DFT results

Calculations on GaAlAsSb (space group R3m, No. 160) (uniaxial [0001] strain of +1%) with GGA-PBEsol yield a computed minimum vertical band gap of 0.363 eV. Calculations on InGaNAs (space group P3m1, No. 156) with GGA-PBE yield a mass per unit volume of 5.750 g cm⁻³, an average nearest-neighbor distance of 2.277 Å, a length of lattice vector a of 3.713 Å, a cell parameter along the c axis of 6.613 Å and a N-site bond length averaged over the 4 nearest neighbours of 2.193 Å. With MACE-MPA-0 (machine-learned potential), we obtain for Ca₆SnSiN₂ (space group Fm3̄m, No. 225) (remark: without LO-TO splitting) a maximum zone-center phonon frequency (no LO-TO splitting) of 311 cm-1. With vdW-DF-C09, we obtain for NiPt (space group P-6m2) (+1.2% uniaxial strain along [0001]) a net magnetic moment μ of 0.52 μ_B/atom. Measurements on unstrained NiPt (disordered, Fm-3m) find a saturation moment per atom of 0.25 μB (disordered, vibrating sample magnetometer). With GGA-PBE, we obtain for Heusler TaRu₂Al (space group Fm3̄m, No. 225) a computed bandgap of 0.00 eV. With GW (G₀W₀@PBE), we obtain for NaLiV₂O₄ (space group P3̄m1, No. 164) (in the unit cell of NaLiNb₂O₄) a computed bandgap of 0.73 eV. With GGA-PBE, we obtain for sodalite-type tetracalcium trialuminate (-3% (001) biaxial strain) an effective mass of electrons of 0.47 m_e. With DFT-LDA, we obtain for GaBNSb (space group P6̄m2, No. 187) a ΔHf of 0.55 eV per atom. Calculations on HfZr3CN3 (space group Amm2) (-1.2% uniaxial strain along [001]) with r²SCAN yield a volume of 12.1 A^3/atom. Calculations on Mg₂Ni (space group C2/m, No. 12) (20 GPa) with GGA-PBEsol yield a volume of 14.9 A^3/atom. Measurements on Mg2Ni (P6222) at ambient pressure find a volume of 17.17 Å³/atom (diffraction). Calculations on corundum-type In2O3 (space group R-3c) (+3% shear strain between [1-100] and [0001]) with GGA-PBEsol (remark: doubtful) yield an average high-frequency dielectric constant of 5.157 and an isotropically averaged refractive index n(λ → ∞) of 2.271. Measurements on unstrained In2O3 (Ia-3) find an electronic permittivity of 4.08 (single crystal) and a refractive index of 2.0778 (at 643.8 nm, minimum-deviation prism). With GGA-PBE, we obtain for HfMoCN (space group P3m1, No. 156) (+2.25% [112̄0]/[0001] shear strain) a density of electronic states g(E) within roughly 0.2 eV on either side of the Fermi level of 0.371 states/eV per atom, a Fermi velocity averaged over the Fermi surface of 3.827 10⁵ m/s, a strain energy per atom of 2.055 meV per atom and a shear stress of 2.683 GPa.